r²SCAN+rVV10 predicts that BaSr2Sn3O9 (C2) has a mean atomic volume of 13.4 Å3/atom.
Boltzmann equation in r²SCAN predicts that tetragonal Al2GeTe (I-42d) has a fraction of the phonon thermal conductivity carried by interband tunneling at 300 K (r2SCAN BTE) of 0.69 %, a κ_L,max/κ_L,min at 300 K (r2SCAN, BTE) of 1.07, a smallest principal value of the lattice thermal conductivity tensor at 300 K from the Boltzmann transport equation with r²SCAN of 21.44 W/m-K, a mean phonon Γ/ω at 300 K (r2SCAN BTE) of 0.72 % and an isotropic average of the lattice thermal conductivity tensor at 300 K (Boltzmann transport, r2SCAN meta-GGA) of 22.42 W/m-K.
r2SCAN meta-GGA predicts that the (001) surface of La2PtSi2 (C2/m) has a work function Φ of 2.81 eV.
AMSET (on r²SCAN's bands) gives SnSe2 (I-42d) a μ_e in the photodiode of 64.6 cm²/Vs and a hole mobility in the photodiode of 11.2 cm²/Vs.
r2SCAN meta-GGA gives a monoclinic RhPbTe(11-1) slab (P21/c) a work function Φ of 4.44 eV.
r2SCAN meta-GGA gives monoclinic CaSeO3 (P21/c) an E_form of -2.04 eV/atom.
HSE06 hybrid DFT predicts that Suzuki-phase MgNa6Br8 has a mean atomic volume of 28.2 Å3/atom.
r²SCAN+rVV10 gives monoclinic Mg2Ge2As3P (C2) an E_form of -0.35 eV/atom.
HSE06 hybrid DFT gives tetragonal BiCa2H2 (I4/mmm) a theoretical bandgap of 0.00 eV.
r²SCAN, harmonic gives tetragonal TaZrSi (I4/mmm) a frequency of the lowest-lying optic mode at the Brillouin-zone centre (r²SCAN, imaginary taken as negative) of 138 cm^-1, an ω_max(Γ) (r2SCAN, no LO-TO splitting) of 351 cm^-1, a lowest r2SCAN phonon frequency at zone-boundary points q = G/2 (negative if imaginary) of 12 cm^-1, a largest imaginary phonon frequency (r2SCAN, given as negative, 0 if none) of 0 cm^-1, a maximum phonon frequency (r2SCAN) of 360 cm^-1 and a r²SCAN mean phonon frequency of 213 cm^-1.
r2SCAN meta-GGA gives hexagonal Ga2SrO4 (P63) a mean atomic volume of 14.6 Å3/atom. Experiment gives Ga2SrO4 (P21/c) a volume of 14.42 Å³/atom (diffraction).
r2SCAN meta-GGA gives cubic PtGe2 (Fm-3m) a density ρ of 10.38 g cm⁻³, an energy relative to the most stable decomposition products of 67 meV/atom, an atomization energy per atom of 4.75 eV/atom and a DOS(E_F) of 0.37 per eV per atom.
r²SCAN, for the best-conducting or the mean polarisation predicts that Pd2MnSn (Fm-3m) (remark: above a zero of ε1 at 2.28 eV that is too damped to count) has a lowest plasmon energy (best-conducting or mean polarization) of 12.72 eV.
HSE06 hybrid DFT predicts that orthorhombic Mg6Ge2Si (Immm) has a largest eigenvalue of the HSE06 κ_l tensor at 300 K of 6.76 W/m-K.
strained cells' levels (r²SCAN, without spin-orbit coupling) predicts that Sr2Bi2Te5 (P-3m1) (temperature: 600, bands: hse06, carriers: electrons, doping: 19) has an electron deformation potential of 3.2 eV.
r2SCAN meta-GGA predicts that rutile GeO2 (P42/mnm) has an average electron effective mass of 0.28 m₀.